| compound | symmetry | system | theory | remark | result | lab value |
|---|---|---|---|---|---|---|
| monoclinic W$_{6}$Ag | #12 | - | PET-OMat-S (machine-learned potential) | without LO-TO splitting | top zone-centre optical mode 199 cm-1 | - |
| CrB-type HfAl(110) surface | - | film 12.3 angstroms in thickness | DFT-PBEsol | - | electronic density of states near the Fermi level (within about 0.2 eV) 0.924 states/eV per atom | - |
| tetragonal Li$_{2}$AgAsSe$_{4}$ | #121 | - | vdW-DF-C09 | - | hole conductivity effective mass (directional harmonic mean) 1.198 m_0 | - |
| tetragonal CsLiMgS$_{2}$(100) surface | #119 | film 6.2 angstroms in thickness | DFT-r2SCAN | - | specific surface energy 0.7 J/m^2 | - |
| SrMgPd2Ga | I-4m2 | - | DFT-r2SCAN | - | calculated VBM–CBM gap 0.0 eV | - |
| tetragonal Na$_{2}$TlPS$_{4}$ | #121 | neutral P antisite on the Na site (PNa), 32-atom supercell, elemental reference states | DFT-r2SCAN | - | formation energy E$_{f}$ 4.7 eV | - |
| monoclinic Mg$_{2}$Zn$_{4}$Se$_{2}$S$_{3}$Te | #8 | - | DFT-PBEsol | - | CBM effective mass 0.15 m_0 | - |
| trigonal BaMg$_{2}$FeH$_{8}$ | #164 | - | DFT (LDA) | - | calculated minimum direct band gap 1.460 eV | - |
| Co8Pt3 | C2/m | (100) surface, 11.7 Å film | vdW-DF2 | - | WF 5.1 eV | - |
| monoclinic ordered In$_{0.6}$Al$_{0.4}$P$_{0.6}$Sb$_{0.4}$(010) surface | #8 | film 8.4 angstroms in thickness | vdW-DF2 | doubtful: it includes the strain energy of another functional's geometry | specific surface energy 0.5 J/m^2 | - |
| orthorhombic Ti$_{5}$TaAl$_{6}$ | #65 | neutral Ti vacancy (VTi) (next to 8 Al and 4 Ti), supercell size: 36 atoms | DFT-r2SCAN | - | electronic density of states near the Fermi level (within about 0.4 eV) 0.732 states/eV per atom | - |
| orthorhombic WTiO$_{4}$(100) surface | #18 | film 9.3 angstroms in thickness | HSEsol | - | IP 6.1 eV | - |
| Al3AsP2 | Cc | - | GFN1-xTB (tight binding) | - | volume 21 A^3/atom | - |
| monoclinic ordered Mg$_{0.5}$Zn$_{0.5}$S$_{0.25}$Te$_{0.75}$ | #6 | neutral Mg vacancy (VMg) (next to 4 Te), 32-atom supercell, elemental reference states | r2SCAN+D3(BJ)-ATM | doubtful: it includes the strain energy of another functional's geometry | formation energy E$_{f}$ 3.8 eV | - |
| orthorhombic ordered Cs$_{0.5}$Rb$_{0.5}$Na$_{2}$As$_{0.25}$P$_{0.75}$ | #42 | - | DFT-PBEsol | - | energy of mixing ΔE$_{mix}$ (reference states: CsRbNa$_{4}$As$_{2}$ and CsRbNa$_{4}$P$_{2}$, both in space group Pmm2) 0.210 meV atom⁻¹ | - |
| rhombohedral Y$_{3}$HfNi$_{8}$ | #160 | neutral Y vacancy (VY) (next to 12 Ni and 4 Y), supercell size: 36 atoms | HSE03 | - | electronic density of states near the Fermi level (within about 0.4 eV) 0.539 states/eV per atom | - |
| Cd7STe6 | R3m | neutral Cd vacancy (site 5 of 7), 42-atom cell, from the pure elements | SevenNet-0 (machine-learned potential) | - | formation energy E$_{f}$ 2.1 eV | - |
| tetragonal lead dioxide(110) surface | #87 | film 15.9 angstroms in thickness | DFT-PBEsol | - | calculated minimum direct band gap 0.747 eV | - |
| Lu3Sc3Al2N | Fmm2 | - | DFT-PBEsol | - | bulk modulus B 78 GPa | - |
| orthorhombic CrMnSb$_{2}$O$_{8}$(010) surface | #65 | film 9.9 angstroms in thickness | DFT-PBEsol | not the ground state | electronic density of states near the Fermi level (within about 0.2 eV) 0.099 states/eV per atom; degree of spin polarisation around E$_{F}$ 43.77 %; largest local spin magnetic moment μ$_{spin}$ 3.331 μ_B | - |
| monoclinic germanium selenide | #8 | neutral Cu interstitial ($\mathrm{Cu_{i}}$), supercell size: 30 atoms | DFT-HSE06 | - | calculated widest gap in the density of states around E$_{F}$ 0.991 eV; calculated energy of the lowest unoccupied state relative to the highest occupied state 0.000 eV | undoped GeSe (orthorhombic, Pnma): band gap = 1.14 eV (single crystal) |
| orthorhombic SrAu$_{2}$SnSe$_{4}$ | #23 | - | DFT-PBEsol | - | volume 27 A^3/atom | - |
| SrSiAs$_{2}$O$_{8}$ | - | (100) slab, approximately 12 Å thick, indexed in the ordered unit cell, with Se on the outermost O sites | DFT-PBEsol | - | WF 6.4 eV | - |
| CaRu2O6 | P-31m | (11-20) surface, 5.2 Å film | r2SCAN+D3(BJ) | - | specific surface energy 0.9 J/m^2 | - |